Simulation summary

At the strained cells' stresses (r2SCAN) level, BaZn(CO3)F2 (space group P63/m) shows a longitudinal elastic constant supplied to AMSET of 117 GPa. According to r2SCAN+rVV10, orthorhombic Mg2CdTeS2 (space group No. 36) has a bulk modulus B of 53 GPa. According to HSE, trigonal Sc4In2O9 (space group No. 165) has a maximum directional lattice thermal conductivity κ_lat at T = 300 K (BTE with HSE06 force constants) of 9.71 W m-1 K-1. According to r2SCAN+U, monoclinic SrLaMnNbO6 (space group No. 7) has a ΔEf of -3.2 eV atom⁻¹. According to r²SCAN, orthorhombic CsLi2BS3 (space group No. 62) has a lattice contribution to the thermal conductivity at 300 K, maximized over direction (Boltzmann equation, r2SCAN functional) of 0.67 W m-1 K-1. According to r²SCAN, rhombohedral Ta5W2 (space group No. 166) has a D_calc of 17.41 g/cm³, a ΔE vs. competing phases of 5 meV/atom, an E_coh of 8.02 eV atom⁻¹ and a density of states at the Fermi level of 0.94 per eV per atom. At the strained cells' stresses (r2SCAN+rVV10) level, PbS2 (space group P-3m1) shows a longitudinal elastic constant supplied to AMSET of 54 GPa. According to r²SCAN, orthorhombic Cs3Au6Tl5 (space group No. 71) has a net spin moment of 0.0 μB per atom. According to r²SCAN, the (0001) facet of rhombohedral Ta2Cr2C3 (space group No. 166) has a surface energy σ of 1.6 J/m². At the strained cells' levels (r2SCAN, without spin-orbit coupling) level, triclinic As2OSe2 (space group No. 2) shows a conduction-band deformation potential of 2.0 eV. According to r²SCAN, rhombohedral Ac6OsO12 (space group No. 148) has a bulk modulus B of 116 GPa. According to r²SCAN, Zr3NiH (space group Cmcm) has a D_calc of 6.83 g/cm³, a ΔE vs. competing phases of 40 meV/atom, an E_coh of 5.15 eV atom⁻¹ and a density of states at the Fermi level of 0.78 per eV per atom. At the r²SCAN level, trigonal Mg4Sb2O9 (space group No. 165) shows a volume of 11 A^3/atom. According to ensemble Monte Carlo (on r2SCAN's valleys corrected by HSE06), tetragonal MgHfN2 (space group No. 141) has a percentage fall in electron velocity from its maximum on doubling the field of 29 %, a maximum electron drift velocity of 2.74 10⁷ cm/s, a field E at which electron vd reaches 90% of v_max of 170 kV/cm, an electron mobility parallel to the electric field (Monte Carlo) of 780 cm2/V·s, a field strength at which the electron drift velocity vd peaks of 240 kV/cm and an average energy per electron in an electric field of 300 kV/cm of 0.416 eV. At the r2SCAN, from the optical spectrum level, tetragonal HfTiIr (space group No. 107) shows a ħω_p (Drude) of 4.00 eV. According to HSE, orthorhombic ZnSiN2 (space group Pna21) has a theoretical Eg^dir of 5.21 eV. At the r²SCAN level, tetragonal ThTc2Si2 (space group No. 139) shows a shear modulus μ of 34 GPa and an elastic modulus (E) of 94 GPa. According to r²SCAN, the (20-1) facet of monoclinic Ba2Mg3Si4 (space group No. 12) has a surface energy σ of 0.6 J/m². In the lab, ThSiO4 (P21/c) shows a formation enthalpy of -2110.8 kJ/mol (huttonite, 298.15 K). According to r²SCAN, monoclinic thorium silicate (ThSiO4) (space group No. 14) has a ΔEf of -3.6 eV atom⁻¹. According to r²SCAN, hexagonal La5Pb3P (space group No. 193) has a ΔEf of -1.1 eV atom⁻¹. At the perturbation theory (r2SCAN) level, cubic magnesium indium sulfide (MgIn2S4) (space group No. 227) shows an ε_inf specified in the AMSET settings of 5.6. At the r²SCAN level, CaHf3N4 (space group Pm-3m) shows a ΔEf of -1.8 eV atom⁻¹. According to r²SCAN, monoclinic Ca2Cu2HfS5 (space group No. 12) has a net spin moment of 0.0 μB per atom. At the r²SCAN level, trigonal LiSc3Ru2 (space group No. 164) shows a shear modulus μ of 42 GPa and an elastic modulus (E) of 112 GPa. At the r²SCAN level, Sc2SiI2 (space group R-3m) shows a D_calc of 4.23 g/cm³, a ΔE vs. competing phases of 20 meV/atom and an E_coh of 4.20 eV atom⁻¹. When BaCu2GeS4 (P3121) is measured, the band gap is 2.49 eV (UV-vis diffuse reflectance). When BaCu2GeS4 (trigonal) is measured, the density is 4.32 g/cm³ (experimental density). According to HSE, trigonal BaCu2GeS4 (space group No. 152) has a theoretical Eg^dir of 2.49 eV, a D_calc of 4.40 g/cm³ and a ΔE vs. competing phases of -27 meV/atom. At the r²SCAN level, the (103) facet of orthorhombic ScZr2N3 (space group No. 71) shows a surface energy σ of 1.6 J/m². According to r²SCAN, La2CuIn8 (space group P4/mmm) has a shear modulus μ of 26 GPa and an elastic modulus (E) of 67 GPa. In the lab, MgGa2S4 (C2/c) shows a volume of 20.81 Å³/atom (diffraction). At the r2SCAN+rVV10 level, MgGa2S4 (space group I-4) shows a volume of 22 A^3/atom. According to r²SCAN, Th3PN3 (space group R-3) has a net spin moment of 0.0 μB per atom. According to r²SCAN, ZrTi2Sb (space group P42/mmc) has a maximum atomic magnetic moment μ_max of 0.78 Bohr magnetons, a magnetization of 0.00 T, an absolute value of the spin polarization at EF of 0.00 % and a magnetic energy difference ΔE = E_other − EFM (lowest-energy other order) of -10 meV per magnetic atom. According to r²SCAN, Hf2MoSi2 (space group P4/mbm) has a bulk modulus B of 183 GPa.